{"compound": "aluminium arsenide (AlAs)", "space_group": "P4_2/mnm", "system": "uniaxially strained by -2.4% along [110]", "method": "r2SCAN", "volume [Å3/atom]": 23.7, "lab value": "unstrained AlAs (F-43m): volume = 22.67 Å³/atom (diffraction)"}
{"compound": "Cu4PtSr", "space_group": "P-6m2", "method": "PBEsol", "volume [Å3/atom]": 15.9}
{"compound": "HfNiSi", "space_group": "P4/nmm", "method": "PBEsol", "volume [Å3/atom]": 14.5}
{"compound": "KCsBrI", "space_group": "R3m", "method": "r2SCAN", "volume [Å3/atom]": 46.5}
{"compound": "WP", "space_group": "P63/mmc", "system": "started as wurtzite", "method": "PBEsol", "volume [Å3/atom]": 17.4, "lab value": "WP (Pnma): volume = 14.39 Å³/atom (diffraction)"}
{"compound": "10H-zinc(II) sulfide", "method": "LDA", "volume [Å3/atom]": 18.7, "lab value": "volume = 19.76 Å³/atom (10-layer polytype, diffraction)"}
{"compound": "Co2RuFeZr2Sc2", "space_group": "I4mm", "system": "(001) biaxial strain, ε = +1.2%", "method": "r2SCAN", "volume [Å3/atom]": 16.1}
{"compound": "half-Heusler MgCuSb", "space_group": "F-43m", "method": "rSCAN", "volume [Å3/atom]": 19.7, "lab value": "volume = 19.55 Å³/atom (diffraction)"}
{"compound": "Nb2N2SO", "space_group": "P-1", "method": "HSE06", "volume [Å3/atom]": 12.1}
{"compound": "monoclinic silicon monoarsenide", "method": "r²SCAN+D3(BJ)+SOC", "volume [Å3/atom]": 22.7}
{"compound": "molybdenum diphosphide (MoP2)", "space_group": "Cmc2_1", "system": "(100) biaxial strain, ε = +1%", "method": "r²SCAN+rVV10", "volume [Å3/atom]": 14.9}
{"compound": "ScInZr2B4", "space_group": "Cmmm", "method": "rMS-RPBEl", "volume [Å3/atom]": 14.9}
{"compound": "Mg3Hg4Se2Te5", "space_group": "R3m", "method": "PBEsol", "volume [Å3/atom]": 32.1}
{"compound": "Hf4W", "space_group": "I4/m", "method": "r²SCAN+SOC", "volume [Å3/atom]": 20.9}
{"compound": "Al4C2SSe", "space_group": "I-4", "method": "PBEsol", "volume [Å3/atom]": 15.8}
{"compound": "AgCuBr2Cl2", "space_group": "C2", "method": "r²SCAN+D3(BJ)", "remark": "not the ground state; doubtful", "volume [Å3/atom]": 24.9}